Within PET-OMat-S (machine-learned potential), MnIrCoAl (space group P4/nmm) is found to have a shear modulus (Hill average) of 81.91 GPa, a Young's modulus (Hill average) of 216.0 GPa, an elastic constant C11 of 338.7 GPa, an elastic constant C12 of 99.01 GPa, an elastic constant C13 of 161.7 GPa and an elastic constant C33 of 261.3 GPa. Ti2Cr2AlC3 (space group P63/mmc) was studied in PBEsol+DMFT, where its largest lasting moment of a d shell in the paramagnet equals 0.629 μB, its largest instantaneous moment of a d shell equals 2.005 μB and its mass enhancement of the quasiparticles equals 1.538. TaIrCoCu (space group F-43m) was studied in vdW-DF-cx, where its volume equals 13.5 Å³ per atom. Ge4SSe2Te (space group P2/m) (P = 3 GPa) was studied in DFT-r2SCAN, where its volume equals 21.6 Å³ per atom. NpAu2Sn2 (space group I4/mmm) was studied in OFR2 (remark: not the ground state), where its volume equals 23.3 Å³ per atom. Within PBEsol+D3, Ag3AlGa2S6 (space group P31c) is found to have a calculated smallest direct gap of 1.273 eV. Fe7Pt3PdNi3 (space group P4mm) was studied in DFT-r2SCAN, where its net moment equals 1.80 μB per atom. BaCuSeF (space group P4/nmm) (on the lattice of BaCuTeF) was studied in PBE0, where its calculated band gap equals 3.06 eV. Measurements on BaCuSeF (P4/nmm) find a band gap of 3.0 eV (298 K, bulk sample, undoped). LaPtSbO6 (space group P312) was studied in HSE06+BSE (remark: doubtful), where its binding energy of the lowest direct exciton equals 1.762 eV. Within DFT-HSE06, Fe2Cu4SeS3 (space group Cm) (remark: doubtful: it includes the strain energy of another functional's geometry) is found to have an energy of formation of 0.04 eV per atom. Within MN15-L, RbCaRhF6 (space group F-43m) is found to have a mean electron mass of 1.45 electron masses. ZrCr2SiC4 (space group P3m1) was studied in MACE-MPA-0 (machine-learned potential), where its bulk modulus equals 148 GPa. Ta3WB4 (space group Pm) was studied in MACE-MPA-0 (machine-learned potential), where its volume equals 11.1 Å³ per atom. PtCuF4 (space group Immm) (+3% uniaxial strain along [100]) was studied in DFT-r2SCAN, where its volume equals 13.4 Å³ per atom. MnS (space group I-4m2) was studied in DFT-r2SCAN, where its volume equals 21.3 Å³ per atom. As measured, MnS (F-43m) has a volume of 21.95 Å³/atom (diffraction). CuSn2Sb3 (space group Cm) ((001) biaxial strain, ε = -0.5%) was studied in DFT-r2SCAN, where its volume equals 31.4 Å³ per atom. Within DFT-HSE06, UTcC2 (space group Pnma) (under +4.5% shear between [001] and [100]) is found to have a calculated band gap of 0.00 eV. Hf3ScGe4Sb4 (space group P-1) was studied in PET-OMat-S (machine-learned potential), where its energy of formation equals -0.47 eV per atom. MgBe3Po4 (space group P-43m) was studied in DFT-r2SCAN, where its energy of formation equals -0.23 eV per atom. Cu4Zn2SnGeSe8 (space group C2) (P = 1 GPa) was studied in DFT-HSE06 (remark: doubtful: the cell may not be fully relaxed), where its volume equals 22.4 Å³ per atom. Within DFT-r2SCAN, HfTiRhCu3 (space group P4mm) (in the unit cell of HfTiRhAu3) is found to have a reflectance at 589 nm of 51.52 %, a refractive index at 589 nm of 3.393, an extinction coefficient at 589 nm of 2.949, a refractive index at 193 nm of 1.003 and an extinction coefficient at 193 nm of 2.255. Within DFT-HSE06, zircon-type gadolinium orthovanadate (under uniaxial strain of -1.6% in the [001] direction) is found to have a calculated band gap of 4.49 eV. Pb4SnSe5 (space group R-3m) (at 1.5 GPa) was studied in DFT-HSE06, where its calculated smallest direct gap equals 0.404 eV. Within WC, HgTe (mercury(II) telluride) (space group P6_3/mmc) is found to have a density of states within about 0.2 eV of the Fermi level of 0.537 states/eV per atom and a mean Fermi velocity of 3.365 10⁵ m/s.